Calculated properties

zinc blende SiGe; GFN1-xTB (tight binding) (remark: without LO-TO splitting); ω_max(Γ): 332 cm-1 [lab value: Si0.5Ge0.5 (diamond-type random alloy, Fd-3m): highest zone-centre phonon 490 cm⁻¹ (film, 300 K, Raman scattering)]
In3GaP4 (space group P-4m2, #115); DFT (PBEsol); CBM effective mass: 0.06 m_0
anatase (TiO2); r2SCAN meta-GGA; unit cell dimension a: 3.786 angstrom; lattice parameter c: 9.591 angstrom; crystal density: 3.858 g/cm³; mean NN distance: 1.937 angstrom; minimum Ti–neighbor distance d_min: 1.937 angstrom [lab value: a = 3.8 Å (anatase, XRD), density 3.9 g/cm³ (anatase, theoretical density)]
Ga2AlP3 (space group I-4m2, #119); HSE06 hybrid DFT; computed band-gap energy: 2.28 eV
AuCd (space group P6_3/mmc, #194); SevenNet-l3i5 (machine-learned potential); lowest zone-center optical phonon frequency (negative if imaginary): 65.96 cm-1
NaN3 (space group R-3m), at 2.5 GPa; mBJ; hole conductivity effective mass (directional harmonic mean): 2.768 m_0
BN (space group F-43m), at 12 GPa; GW (G₀W₀@PBEsol); computed band-gap energy: 6.10 eV [lab value: BN (zincblende, F-43m) at ambient pressure: band gap 6.22 eV]
orthorhombic RuB2; DFT (PBEsol); e-ph coupling constant: 0.397; electronic MFP λe (T = 300 K): 8.082 nm [lab value: electron–phonon coupling constant 0.37 (polycrystal, by McMillan's formula, McMillan formula)]